First-principles data

1. zinc-blende BeS, ε_biax = +1% in the (111) plane: DFT-PBEsol energy relative to the unstrained structure 1.773 meV per atom, average in-plane normal stress (+ tensile, − compressive) 2.250 GPa
2. YHSe2 (space group P2_1/m): vdW-DF2 hole effective mass mh* harmonically averaged over directions 0.661 m₀
3. NbMo2 (space group Fd-3m): OFR2 ΔEf 0.10 eV per atom
4. Li3TaSe2Te2 (space group Cmm2): r²SCAN+D3(BJ) static dielectric constant ε0 4.6
5. Sb8Te3S9 (space group Pm): rVV10 V/N 27.9 A^3/atom
6. Ta2NbWRu2 (space group Cmmm), at a pressure of 10 GPa: MACE-MPA-0 (machine-learned potential) V/N 15.7 A^3/atom
7. Sr2GaO4 (space group I4/mmm): DFT-HSE06 V/N 13.6 A^3/atom
8. VF4 (space group P2_1/c): MN15 maximum site-projected spin moment 0.995 Bohr magnetons
9. SnGeC (space group F222): DFT-r2SCAN calculated density 5.972 g/cm^3, average nearest-neighbor distance 2.214 angstrom, average distance from Ge to its 2 nearest neighbors 2.006 angstrom, average distance from Sn to its 2 nearest neighbors 2.631 angstrom
10. ScGa4AlP6 (space group P3m1): DFT-r2SCAN static dielectric constant ε0 11.7
11. Ta3NbRu4 (space group Imm2): PET-OMAD-S (machine-learned potential) K0 251 GPa
12. Mg4Mn4SiGe3 (space group I4mm): DFT-PBEsol computed band gap 0.00 eV
13. SrMg2InGe (space group I4mm): PET-OMAD-S (machine-learned potential) V/N 24.9 A^3/atom
14. Ti3AlCo4 (space group Im-3m): DFT-r2SCAN calculated density 6.573 g/cm^3, average nearest-neighbor distance 2.554 angstrom, a 5.899 angstrom, average distance from Ti to its 8 nearest neighbors 2.554 angstrom, average distance from Al to its 8 nearest neighbors 2.554 angstrom
15. Y2ScCu3 (space group P4/mmm): PET-OMAD-S (machine-learned potential) (remark: without LO-TO splitting) highest optical phonon frequency at Γ 210 cm-1
16. RhNiCu2 (space group Fm-3m): DFT-HSE06 computed band gap 0.00 eV
17. BaAuO2 (space group P63/mmc), +1.12% shear strain between [0001] and [11-20]: DFT-r2SCAN density of states within about 0.2 eV of the Fermi energy 1.555 states/eV per atom, energy relative to the unstrained structure 0.050 meV per atom, shear component of the stress tensor 0.059 GPa
18. Ba2SeH2 (space group I4/mmm): HISS K0 38 GPa
19. MgCd2Zn2Te5 (space group Imm2): DFT (LDA) hole effective mass mh* harmonically averaged over directions 0.203 m₀
20. SnGeS3 (space group R-3): evGW@r²SCAN computed min. direct gap 1.223 eV; vs expt.: SnGeS3 (P21/c): band gap = 2.23 eV
21. Rb2ZnCl4 (space group I4/mmm): DFT-r2SCAN computed min. direct gap 4.263 eV
22. AlInGa2N2As2 (space group Pm), ε_biax = +3% in the (001) plane: DFT-r2SCAN maximum first-shell Ga–neighbour separation r_max 2.049 angstrom, relative change in the (001) interplanar spacing -2.061 %
23. NaSnIrH6 (space group P3m1), on the lattice of NaPbIrH6: DFT-PBEsol (remark: without LO-TO splitting) highest optical phonon frequency at Γ 1996 cm-1
24. CdIn2S4 (space group I-42m), lattice parameters set to CdIn2Se4 values: DFT-HSE06 computed band gap 2.19 eV; vs expt.: unstrained CdIn2S4 (spinel, Fd-3m): band gap = 2.2 eV (298 K, indirect)
25. Ba2VO4 (space group I4/mmm), ε_biax = +1% in the (100) plane: DFT-r2SCAN c-axis length 13.18 angstrom, calculated density 6.010 g/cm^3, average nearest-neighbor distance 2.161 angstrom, minimum first-shell distance around V 1.883 angstrom, maximum first-shell V–neighbour separation r_max 2.037 angstrom, relative change in the (100) interplanar spacing -0.597 %
26. InGaSSe (space group P6_3mc), +2.25% [1-100]/[0001] shear strain: vdW-DF energy relative to the unstrained structure 0.163 meV per atom, shear component of the stress tensor 0.077 GPa
27. Ba3CaH4N4 (space group I4mm): DFT-PBEsol (remark: doubtful) hole effective mass mh* harmonically averaged over directions 0.851 m₀
28. VRhGe (space group F-43m): DFT-PBEsol K0 188 GPa
29. Sc6Ni2RuIr3 (space group C2/m): DFT-HSE06 V/N 16.2 A^3/atom
30. TiAuIn2 (space group P4/mmm): RPA@r²SCAN ΔEf -0.27 eV per atom
31. lime (CaO), uniaxial strain ε = +1.6% along [110]: rigid-ion Morse (force field) energy relative to the unstrained structure 1.493 meV per atom, uniaxial stress (+ tensile, − compressive) 2.197 GPa
32. Fe2Ga2S5 (space group P-3m1), uniaxial strain ε = +1.2% along [11-20]: DFT (LDA) (remark: not the ground state) magnetic moment per atom 0.82 μB/atom